First-principles data

Task: estimate the DFT-r2SCAN result for Si-site Sn in tetragonal SrRhCoSi2 in I-4m2, No. 119 (1 in 10).
Answer: unit cell dimension a 4.050 Å, cell length c 10.86 Å, mean distance between the dopant and its 4 nearest neighbours 2.560 Å and lattice volume change on a per-atom basis 3.140 %

Q: What does DFT-r2SCAN give for tetragonal NaAg2AsO4 in I-42m, No. 121?
A: The unit cell dimension a is 4.893 Å and the cell length c is 10.05 Å.

Q: What does DFT-r2SCAN give for Fe8Co2Si in C2/m?
A: The unit cell dimension a is 14.35 Å, the lattice parameter b is 2.879 Å, the cell length c is 6.322 Å, the volumetric mass density is 7.806 g/cm3, the nearest-neighbor distance averaged over all atoms is 2.441 Å and the ∠(a, c) of the conventional cell is 105.1 degrees.

Q: What does r2SCAN+D3(BJ) give for Hf-site vanadium in monoclinic Hf2ZrTiSe8 in P2/m, No. 10 (1 in 6)?
A: The unit cell dimension a is 8.828 Å, the lattice parameter b is 3.689 Å, the cell length c is 8.860 Å, the mean distance between the dopant and its 6 nearest neighbours is 2.569 Å and the lattice volume change on a per-atom basis is -1.982 %.

Task: estimate the DFT-r2SCAN result for Cd substituting for Pt in L11 PtCu in R-3m (25% Cd).
Answer: unit cell dimension a 2.776 Å, cell length c 12.66 Å, mean distance between the dopant and its 12 nearest neighbours 2.713 Å and lattice volume change on a per-atom basis 3.436 %

Q: What does DFT-r2SCAN give for Ge-site Sb (site 7 of 9) in trigonal Sn2Ge9Si in P3m1, No. 156 (1 in 36)?
A: The unit cell dimension a is 4.140 Å, the cell length c is 20.21 Å, the mean distance between the dopant and its 4 nearest neighbours is 2.669 Å and the lattice volume change on a per-atom basis is 1.652 %.

Measurements on PrAsTe (Pnma) find a = 7.728, b = 4.12, c = 10.137 Å (153 K, diffraction, on the paper's own axes).
Q: What does DFT-PBEsol give for orthorhombic PrAsTe in Pnma, No. 62?
A: The unit cell dimension a is 7.580 Å, the lattice parameter b is 4.075 Å, the cell length c is 10.01 Å, the volumetric mass density is 7.376 g/cm3, the nearest-neighbor distance averaged over all atoms is 2.923 Å and the shortest interatomic distance is 2.614 Å.

Task: estimate the DFT-HSE06 result for S-site O in orthorhombic BaAl2S2Se2 in Cccm, No. 66 (1 in 8).
Answer: unit cell dimension a 6.021 Å, lattice parameter b 11.27 Å, cell length c 11.17 Å, mean distance between the dopant and its 2 nearest neighbours 1.768 Å and lattice volume change on a per-atom basis -2.039 %

Q: What does DFT-r2SCAN give for Cu substituting for Cd in CdSiP2 in I-42d (1 in 8)?
A: The unit cell dimension a is 5.657 Å, the cell length c is 10.40 Å, the mean distance between the dopant and its 4 nearest neighbours is 2.364 Å and the lattice volume change on a per-atom basis is -2.067 %.

Q: What does DFT-r2SCAN give for Nb-site Ta in hexagonal Nb3S4 in P63/m, No. 176 (1 in 12)?
A: The unit cell dimension a is 9.638 Å, the cell length c is 3.385 Å, the mean distance between the dopant and its 8 nearest neighbours is 2.613 Å and the lattice volume change on a per-atom basis is -0.075 %.

Task: estimate the DFT-r2SCAN result for cubic TiTaNbIr in F-43m, No. 216.
Answer: unit cell dimension a 6.368 Å, volumetric mass density 13.22 g/cm3, nearest-neighbor distance averaged over all atoms 2.757 Å and shortest interatomic distance 2.757 Å

Q: What does r2SCAN+D3(BJ) give for AlBN2 in Imm2?
A: The unit cell dimension a is 2.668 Å, the lattice parameter b is 25.04 Å and the cell length c is 4.544 Å.

Task: estimate the DFT-PBEsol result for orthorhombic InTiF5 in Imm2, No. 44.
Answer: unit cell dimension a 7.573 Å, lattice parameter b 8.899 Å, cell length c 3.907 Å, volumetric mass density 3.250 g/cm3, nearest-neighbor distance averaged over all atoms 1.969 Å and mean interatomic distance between titanium and its 6 nearest neighbouring atoms 1.883 Å

Task: estimate the DFT-r2SCAN result for P-site S in orthorhombic In4N2PAs in Pmm2, No. 25 (1 in 4).
Answer: unit cell dimension a 3.882 Å, lattice parameter b 7.763 Å, cell length c 5.523 Å, mean distance between the dopant and its 4 nearest neighbours 2.578 Å and lattice volume change on a per-atom basis 0.234 %

Q: What does DFT-r2SCAN give for Mo-site Ga (6-fold site) in tetragonal Mo3B2 in P4/mbm, No. 127 (1 in 18)?
A: The unit cell dimension a is 5.998 Å, the cell length c is 3.159 Å, the mean distance between the dopant and its 6 nearest neighbours is 2.414 Å and the lattice volume change on a per-atom basis is -0.007 %.

Q: What does DFT-r2SCAN give for CaLa2Ni4Ga2 in C2/m?
A: The unit cell dimension a is 10.28 Å, the lattice parameter b is 4.168 Å and the cell length c is 8.204 Å.

Task: estimate the DFT-r2SCAN result for rhombohedral TaWCo9Cu in R3m, No. 160.
Answer: unit cell dimension a 5.073 Å and cell length c 18.59 Å

Task: estimate the DFT-r2SCAN result for Ir-site As in tetragonal NbIr in P4/mmm, No. 123 (1 in 16).
Answer: unit cell dimension a 2.848 Å, cell length c 3.909 Å, mean distance between the dopant and its 12 nearest neighbours 2.864 Å and lattice volume change on a per-atom basis 0.113 %

Task: estimate the DFT-HSE06 result for BaSrCdAs2 in Cmc21.
Answer: unit cell dimension a 4.546 Å, lattice parameter b 17.63 Å, cell length c 7.652 Å, volumetric mass density 5.278 g/cm3, nearest-neighbor distance averaged over all atoms 2.930 Å and shortest interatomic distance 2.723 Å

Task: estimate the DFT-r2SCAN result for V6Mo in R-3.
Answer: unit cell dimension a 11.19 Å, cell length c 2.628 Å, volumetric mass density 7.017 g/cm3, nearest-neighbor distance averaged over all atoms 2.546 Å and shortest interatomic distance 2.535 Å

Task: estimate the DFT-r2SCAN result for tetragonal Rb2SiH5F in I4mm, No. 107.
Answer: unit cell dimension a 5.750 Å and cell length c 8.276 Å

Task: estimate the DFT-r2SCAN result for Ge-site W in cubic Ti4Co7Ge6 in Im-3m, No. 229 (1 in 12).
Answer: unit cell dimension a 7.598 Å, mean distance between the dopant and its 5 nearest neighbours 2.563 Å and lattice volume change on a per-atom basis 0.279 %

Task: estimate the r2SCAN+D3(BJ) result for Sb-site Pb (3-fold site) in trigonal YSb4Te7 in P-3m1, No. 164 (1 in 12).
Answer: unit cell dimension a 4.336 Å, cell length c 24.36 Å, mean distance between the dopant and its 3 nearest neighbours 3.162 Å and lattice volume change on a per-atom basis 0.989 %

Task: estimate the DFT-r2SCAN result for Mg10LaPd2 in Fmmm.
Answer: unit cell dimension a 5.724 Å, lattice parameter b 13.73 Å and cell length c 14.49 Å

Q: What does DFT-r2SCAN give for Co-site Ir in rhombohedral CoPdGe4 in R-3m, No. 166 (1 in 4)?
A: The unit cell dimension a is 4.080 Å, the cell length c is 20.76 Å, the mean distance between the dopant and its 8 nearest neighbours is 2.547 Å and the lattice volume change on a per-atom basis is 1.977 %.

Measurements on CuInS2 (I-42d) find a = 5.523, c = 11.12 Å.
Task: estimate the DFT-HSE06 result for roquesite (copper indium sulfide).
Answer: unit cell dimension a 5.551 Å and cell length c 11.19 Å

Q: What does DFT-r2SCAN give for VCo2Ge in I4/mmm?
A: The unit cell dimension a is 4.047 Å, the cell length c is 5.723 Å, the volumetric mass density is 8.552 g/cm3, the nearest-neighbor distance averaged over all atoms is 2.478 Å and the mean interatomic distance between vanadium and its 8 nearest neighbouring atoms is 2.478 Å.

Q: What does DFT-r2SCAN give for W-site Nb (site 2 of 2) in orthorhombic ordered W0.75Mo0.25O3 in Pmm2, No. 25 (1 in 6)?
A: The unit cell dimension a is 5.340 Å, the lattice parameter b is 10.66 Å, the cell length c is 3.989 Å, the mean distance between the dopant and its 5 nearest neighbours is 1.930 Å and the lattice volume change on a per-atom basis is 1.150 %.

Task: estimate the DFT-r2SCAN result for C-site Ge in rhombohedral Mn2ZnC in R-3m, No. 166 (1 in 7).
Answer: unit cell dimension a 2.931 Å, cell length c 19.29 Å, mean distance between the dopant and its 6 nearest neighbours 2.294 Å and lattice volume change on a per-atom basis 6.029 %

Q: What does DFT-r2SCAN give for trigonal ordered Sn0.25Ge0.125Si0.625 in P3m1, No. 156?
A: The unit cell dimension a is 4.051 Å and the cell length c is 26.85 Å.

Q: What does DFT-r2SCAN give for Ti-site Hf in tetragonal TiNb2Pt in P42/mmc, No. 131 (1 in 8)?
A: The unit cell dimension a is 5.141 Å, the cell length c is 5.139 Å, the mean distance between the dopant and its 14 nearest neighbours is 3.015 Å and the lattice volume change on a per-atom basis is 0.786 %.

Q: What does DFT-r2SCAN give for Ta substituting for Zr in AgFeZr2F11 in C2/m (1 in 4)?
A: The unit cell dimension a is 9.124 Å, the lattice parameter b is 6.902 Å, the cell length c is 7.716 Å, the mean distance between the dopant and its 7 nearest neighbours is 2.040 Å and the lattice volume change on a per-atom basis is -1.925 %.